- cobalt hafnium zirconium silicide Co$_4$HfZrSi$_4$ [Cmmm, orthorhombic], +3% biaxial strain in the (001) plane: GGA-PBEsol density of states within about 0.2 eV of the Fermi energy 0.549 states/eV per atom, total energy per atom referenced to zero strain 29.24 meV/atom, average in-plane stress (tensile positive) 11.51 GPa
- Pd$_3$HgCd$_3$Sn intermetallic [Pm, monoclinic], +1% biaxial strain in the (100) plane: GGA-PBE density of states within about 0.2 eV of the Fermi energy 0.333 states/eV per atom, average in-plane stress (tensile positive) 1.480 GPa
- lithium tin arsenide LiSn$_2$As$_2$ [R-3m, rhombohedral]: DFT-LDA density of states within about 0.2 eV of the Fermi energy 0.308 states/eV per atom
- SnPtTe4 [P2/m]: LDA (VWN) density of states within about 0.2 eV of the Fermi energy 0.391 states/eV per atom
- NiCoPt2 [Cmmm], -2% biaxial strain in the (010) plane: GGA-PBEsol density of states within about 0.2 eV of the Fermi energy 1.241 states/eV per atom, Fermi-surface average of v$_F$ 3.082 10⁵ m/s, electron spin polarization in an energy window around E$_F$ -57.87 %, maximum local spin moment 1.806 μ_B, total energy per atom referenced to zero strain 12.10 meV/atom, average in-plane stress (tensile positive) -7.901 GPa
- Mo$_2$GaC MAX phase [P6$_3$/mmc, hexagonal], +2.4% biaxial strain in the (0001) plane, other dimensions held: LDA (VWN) density of states within about 0.2 eV of the Fermi energy 0.614 states/eV per atom
- rock-salt CrN [Fm-3m]: r2SCAN+rVV10 (remark: not the ground state) density of states within about 0.2 eV of the Fermi energy 0.487 states/eV per atom, Fermi-surface average of v$_F$ 2.158 10⁵ m/s, electron spin polarization in an energy window around E$_F$ 83.49 %, maximum local spin moment 2.477 μ_B; vs experiment: ordered moment 2.4 μB (for Cr, in the orthorhombic phase below the Néel point, by neutron diffraction)
- tungsten hafnium sulfide WHfS$_4$, freestanding sheet: GGA-PBEsol density of states within about 0.2 eV of the Fermi energy 0.508 states/eV per atom
- TaWS$_2$Se$_2$ [P3m1, trigonal], +1.5% biaxial strain in the (0001) plane, other dimensions held: vdW-DF-C09 (remark: doubtful: the average over energy may be far from the value at the Fermi level itself, and can even change the other way) density of states within about 0.2 eV of the Fermi energy 0.453 states/eV per atom
- tantalum niobium titanium carbide Ta$_2$Nb$_2$TiC$_5$ [Cm, monoclinic], -1.2% biaxial strain in the (010) plane: r²SCAN density of states within about 0.2 eV of the Fermi energy 0.291 states/eV per atom
- ScPt$_3$ intermetallic [Pm-3m, cubic], on the lattice of ScGa3: GGA-PBEsol density of states within about 0.2 eV of the Fermi energy 0.745 states/eV per atom, Fermi-surface average of v$_F$ 3.693 10⁵ m/s, G$_H$ 80.01 GPa, VRH Young's modulus 204.8 GPa, stiffness matrix element C11 237.5 GPa, stiffness matrix element C12 113.7 GPa
- tantalum tin selenide TaSnSe$_4$, freestanding sheet: GGA-PBE density of states within about 0.2 eV of the Fermi energy 0.445 states/eV per atom
- vanadium-gallium [Cmmm, orthorhombic]: DFT-LDA density of states within about 0.2 eV of the Fermi energy 1.200 states/eV per atom, Fermi-surface average of v$_F$ 2.779 10⁵ m/s
- hafnium ruthenium nickel silicide HfRu$_2$NiSi$_4$ [Pm, monoclinic]: r²SCAN density of states within about 0.2 eV of the Fermi energy 0.289 states/eV per atom
- CoNi$_2$Al$_3$ intermetallic [P4/mmm, tetragonal], +4.5% shear strain between [100] and [001]: r2SCAN+rVV10 density of states within about 0.2 eV of the Fermi energy 0.437 states/eV per atom
- white tin (tin), -1% biaxial strain in the (001) plane: GGA-PBEsol density of states within about 0.2 eV of the Fermi energy 0.458 states/eV per atom, Fermi-surface average of v$_F$ 12.96 10⁵ m/s, total energy per atom referenced to zero strain 2.076 meV/atom, average in-plane stress (tensile positive) -1.338 GPa
- Rb3In [Fm-3m], at 6 GPa: GGA-PBE density of states within about 0.2 eV of the Fermi energy 1.394 states/eV per atom, Fermi-surface average of v$_F$ 2.712 10⁵ m/s
- MgPbBi$_2$ intermetallic [P4/mmm, tetragonal]: DFT-LDA density of states within about 0.2 eV of the Fermi energy 0.485 states/eV per atom, Fermi-surface average of v$_F$ 9.767 10⁵ m/s
- MoCu$_3$ intermetallic [P-6m2, hexagonal]: GGA-PBE density of states within about 0.2 eV of the Fermi energy 0.658 states/eV per atom, Fermi-surface average of v$_F$ 5.046 10⁵ m/s
- titanium iridium cobalt silicide TiIrCo$_2$Si$_4$ [Pm, monoclinic], at 8 GPa: GGA-PBEsol density of states within about 0.2 eV of the Fermi energy 0.678 states/eV per atom
- TaSiC$_2$ [Pmm2, orthorhombic]: DFT-LDA density of states within about 0.2 eV of the Fermi energy 0.378 states/eV per atom, Fermi-surface average of v$_F$ 3.728 10⁵ m/s
- lead bismuth niobium oxide Pb$_2$BiNbO$_6$ [P4/mmm, tetragonal]: GGA-PBEsol density of states within about 0.2 eV of the Fermi energy 0.198 states/eV per atom
- copper gold oxide CuAuO$_2$ [R-3m, rhombohedral], at 2 GPa: GGA-PBE density of states within about 0.2 eV of the Fermi energy 0.780 states/eV per atom, Fermi-surface average of v$_F$ 2.803 10⁵ m/s, electron spin polarization in an energy window around E$_F$ 10.66 %, maximum local spin moment 0.543 μ_B
- bismuth niobium selenide BiNbSe$_4$ [P2/m, monoclinic]: PBE+D3(BJ) density of states within about 0.2 eV of the Fermi energy 0.203 states/eV per atom